DFT results

With r2SCAN, we obtain for a (100) slab of rubidium superoxide (thickness ≈ 10 Å, Ba substituted for the outermost Rb) a calculated Eg of 0.00 eV.
Calculations on a (11-20)-oriented PtPd surface [P-6m2] (film thickness 6.8 Å) with HSE12 yield a calculated Eg of 0.00 eV.
Calculations on Rb4Mg2IClBr6 [C2/m] with LAK yield a calculated Eg of 3.99 eV.
Experiment gives bulk Sr2TiO3F2 (P4/nmm) a band gap of 3.36 eV (powder, 295 K, diffuse reflectance). Calculations on a (100)-oriented Sr2TiO3F2 surface [P4/nmm] (film thickness 7.5 Å) with BEEF-vdW yield a calculated Eg of 3.34 eV.
Calculations on a (100)-oriented YRh2Zn2 surface [P4/mbm] (film thickness 18.0 Å) with HSE12 yield a calculated Eg of 0.00 eV.
With r2SCAN+D3(BJ), we obtain for KLiRhF6 [P312] a calculated Eg of 0.38 eV.
With HSE06, we obtain for a (10-10) film of Ti6CuTe2 (about 12 Å thick (on the ordered crystal's own axes)) a calculated Eg of 0.00 eV.
Calculations on a (100)-oriented Ir3RhAl4 surface [I4/mmm] (film thickness 10.6 Å) with HSE12 yield a calculated Eg of 0.00 eV.
With HISS, we obtain for a (010)-oriented iridium monosilicide surface [P2_1/c] (film thickness 15.9 Å) a calculated Eg of 0.00 eV.
With HSE06, we obtain for BaSrSnO4 [Cmcm] a calculated Eg of 4.47 eV.
With TM, we obtain for Ca2Ag3AuGe2S4Se4 [P2] a calculated Eg of 0.76 eV.
With HSE06, we obtain for HfTi3Ga2 [Pmc2_1] a calculated Eg of 0.00 eV.
Calculations on CsRbIn2Br4 [C2] with HSE12s yield a calculated Eg of 2.76 eV.
When bulk AuSn (B8_1, P63/mmc) is measured, the band gap is 0 eV (a metal, no gap). With HSEsol, we obtain for the (001) surface of AuSn [Pnma] (8.3 Å film) a calculated Eg of 0.00 eV.
Calculations on a (100)-oriented PdAuAg surface [C2] (film thickness 6.9 Å) with BEEF-vdW yield a calculated Eg of 0.00 eV.
As measured, SnSe2 (phase not stated) has a band gap of 1.0 eV (indirect, bulk). Calculations on SnSe2 [R-3m] with r2SCAN+D3(BJ) yield a calculated Eg of 0.58 eV.